| Compound | Space group | Method | Remark | Result | observed |
|---|---|---|---|---|---|
| Co3(HPO3)2(OH)2 | R-3m | r²SCAN+U+rVV10 | the magnetic order is undecided | largest atomic magnetic moment 2.57 Bohr magnetons; magnetization 0.58 T; ferromagnetic stabilization energy relative to the lowest competing magnetic order 0.0 meV per magnetic atom | - |
| GdAl7Nb8O32 | Pm | r2SCAN meta-GGA | the magnetic order is undecided | largest atomic magnetic moment 6.75 Bohr magnetons; magnetization 0.14 T; ferromagnetic stabilization energy relative to the lowest competing magnetic order 0.0 meV per magnetic atom | - |
| K3SrCaY3Mn4O16 | P21/m | r2SCAN meta-GGA | - | largest atomic magnetic moment 2.34 Bohr magnetons; magnetization 0.00 T; ferromagnetic stabilization energy relative to the lowest competing magnetic order -3 meV per magnetic atom | - |
| Ba2MnTiO6 | R3m | r2SCAN meta-GGA | - | largest atomic magnetic moment 2.46 Bohr magnetons; magnetization 0.00 T; ferromagnetic stabilization energy relative to the lowest competing magnetic order -33 meV per magnetic atom | - |
| Ba5Sc2NbO9Br2 | P4mm | r2SCAN meta-GGA | the magnetic order is undecided | largest atomic magnetic moment 0.31 Bohr magnetons; magnetization 0.02 T; abs(P(EF)) 79 %; ferromagnetic stabilization energy relative to the lowest competing magnetic order 0.0 meV per magnetic atom | - |
| Ta2VC3 | P-3m1 | r2SCAN meta-GGA | - | largest atomic magnetic moment 0.69 Bohr magnetons; magnetization 0.00 T; abs(P(EF)) 0.00 %; ferromagnetic stabilization energy relative to the lowest competing magnetic order -26 meV per magnetic atom | - |
| BaLa15Ni8O32 | P1 | r²SCAN+U | - | largest atomic magnetic moment 1.62 Bohr magnetons; magnetization 0.05 T; ferromagnetic stabilization energy relative to the lowest competing magnetic order -29 meV per magnetic atom | - |
| Th2Co14B | P4_2/mnm | r2SCAN meta-GGA | - | largest atomic magnetic moment 1.92 Bohr magnetons; magnetization 1.07 T; abs(P(EF)) 43 %; ferromagnetic stabilization energy relative to the lowest competing magnetic order 10 meV per magnetic atom | - |
| Gd3NTe3 | Pnma | r2SCAN meta-GGA | the magnetic order is undecided | largest atomic magnetic moment 6.91 Bohr magnetons; magnetization 0.41 T; ferromagnetic stabilization energy relative to the lowest competing magnetic order -3 meV per magnetic atom | - |
| K8FeSb7S16 | C2 | r²SCAN+rVV10 | the magnetic order is undecided | largest atomic magnetic moment 3.62 Bohr magnetons; magnetization 0.06 T; ferromagnetic stabilization energy relative to the lowest competing magnetic order -1 meV per magnetic atom | - |
| tetragonal Sr2NiMoO6 | - | r²SCAN+U | - | largest atomic magnetic moment 1.70 Bohr magnetons; magnetization 0.00 T; ferromagnetic stabilization energy relative to the lowest competing magnetic order -17 meV per magnetic atom | ordered moment 1.92 μB (for Ni, 2 K, neutron powder diffraction) |
| NaGdCoWO6 | P2_1 | HSE06 hybrid DFT | - | largest atomic magnetic moment 6.87 Bohr magnetons; magnetization 0.00 T; ferromagnetic stabilization energy relative to the lowest competing magnetic order -2 meV per magnetic atom | - |
| Y2AlC | P6_3/mmc | r2SCAN meta-GGA | the magnetic order is undecided | largest atomic magnetic moment 0.06 Bohr magnetons; magnetization 0.03 T; abs(P(EF)) 68 % | - |
| NiMnO2 | R-3m | r²SCAN+U | - | largest atomic magnetic moment 4.20 Bohr magnetons; magnetization 0.00 T; ferromagnetic stabilization energy relative to the lowest competing magnetic order -93 meV per magnetic atom | - |
| Zn3Ga3O8 | R-3m | r2SCAN meta-GGA | - | largest atomic magnetic moment 0.15 Bohr magnetons; magnetization 0.08 T | - |
| ZnMo2O4 | Pbcm | r²SCAN+U | - | largest atomic magnetic moment 1.73 Bohr magnetons; ferromagnetic stabilization energy relative to the lowest competing magnetic order -132 meV per magnetic atom | - |
| MnBe2As2 | P-3m1 | r2SCAN meta-GGA | - | largest atomic magnetic moment 4.35 Bohr magnetons; magnetization 0.00 T; ferromagnetic stabilization energy relative to the lowest competing magnetic order -46 meV per magnetic atom | - |
| Ni7Pt5 | P2 | r2SCAN meta-GGA | - | largest atomic magnetic moment 0.99 Bohr magnetons; magnetization 0.56 T; abs(P(EF)) 63 %; ferromagnetic stabilization energy relative to the lowest competing magnetic order 40 meV per magnetic atom | - |
| CoNiGa2 | Fm-3m | r2SCAN meta-GGA | - | largest atomic magnetic moment 1.20 Bohr magnetons; magnetization 0.34 T; abs(P(EF)) 21 %; ferromagnetic stabilization energy relative to the lowest competing magnetic order 38 meV per magnetic atom | - |
| CuScGaO4 | P2/m | r2SCAN meta-GGA | - | largest atomic magnetic moment 0.66 Bohr magnetons; magnetization 0.00 T; ferromagnetic stabilization energy relative to the lowest competing magnetic order -9 meV per magnetic atom | - |
| LaCu3Ni4O12 | Im-3 | r2SCAN meta-GGA | - | largest atomic magnetic moment 0.93 Bohr magnetons; magnetization 0.25 T; abs(P(EF)) 100 %; ferromagnetic stabilization energy relative to the lowest competing magnetic order 19 meV per magnetic atom | - |
| spinel CoFe2O4 | - | r²SCAN+U | - | largest atomic magnetic moment 4.00 Bohr magnetons; magnetization 1.08 T; ferromagnetic stabilization energy relative to the lowest competing magnetic order -93 meV per magnetic atom | saturation magnetisation 0.534 T (spinel, 298 K) |
| VMnP | Pnma | r²SCAN+rVV10 | - | largest atomic magnetic moment 2.15 Bohr magnetons; magnetization 0.00 T; abs(P(EF)) 0.00 %; ferromagnetic stabilization energy relative to the lowest competing magnetic order -69 meV per magnetic atom | - |
| Li2Zn5RuMo16O56 | P1 | r2SCAN meta-GGA | the magnetic order is undecided | largest atomic magnetic moment 1.98 Bohr magnetons; magnetization 0.03 T; ferromagnetic stabilization energy relative to the lowest competing magnetic order 0.0 meV per magnetic atom | - |
| Fe2Cu | Fmmm | r2SCAN meta-GGA | the magnetic order is undecided | largest atomic magnetic moment 2.85 Bohr magnetons; magnetization 0.00 T; abs(P(EF)) 0.00 %; ferromagnetic stabilization energy relative to the lowest competing magnetic order -1 meV per magnetic atom | - |
| Sr3BiCuTi3O12 | Cc | r2SCAN meta-GGA | - | largest atomic magnetic moment 0.92 Bohr magnetons; ferromagnetic stabilization energy relative to the lowest competing magnetic order -161 meV per magnetic atom | - |
| Y7Cr8O24 | Cm | r2SCAN meta-GGA | the magnetic order is undecided | largest atomic magnetic moment 2.32 Bohr magnetons; magnetization 0.25 T; ferromagnetic stabilization energy relative to the lowest competing magnetic order -9 meV per magnetic atom | - |
| Hf2CrCo3 | R-3m | r2SCAN meta-GGA | - | largest atomic magnetic moment 2.22 Bohr magnetons; magnetization 0.73 T; abs(P(EF)) 6 %; ferromagnetic stabilization energy relative to the lowest competing magnetic order 24 meV per magnetic atom | - |
| MgVO2 | R-3m | r2SCAN meta-GGA | - | largest atomic magnetic moment 2.08 Bohr magnetons; magnetization 0.00 T; ferromagnetic stabilization energy relative to the lowest competing magnetic order -343 meV per magnetic atom | - |
| Mo7Si15BAsO48 | P1 | r²SCAN+U | the magnetic order is undecided | largest atomic magnetic moment 1.06 Bohr magnetons; magnetization 0.05 T; ferromagnetic stabilization energy relative to the lowest competing magnetic order -3.3 meV per magnetic atom | - |
| Cu2IrO3 | C2/m | r2SCAN meta-GGA | - | largest atomic magnetic moment 0.74 Bohr magnetons; magnetization 0.16 T; abs(P(EF)) 87 %; ferromagnetic stabilization energy relative to the lowest competing magnetic order 16 meV per magnetic atom | - |
| Ni3(PO4)2 | Cmce | HSE06 hybrid DFT | the magnetic order is undecided | largest atomic magnetic moment 1.74 Bohr magnetons; magnetization 0.19 T; ferromagnetic stabilization energy relative to the lowest competing magnetic order -2 meV per magnetic atom | - |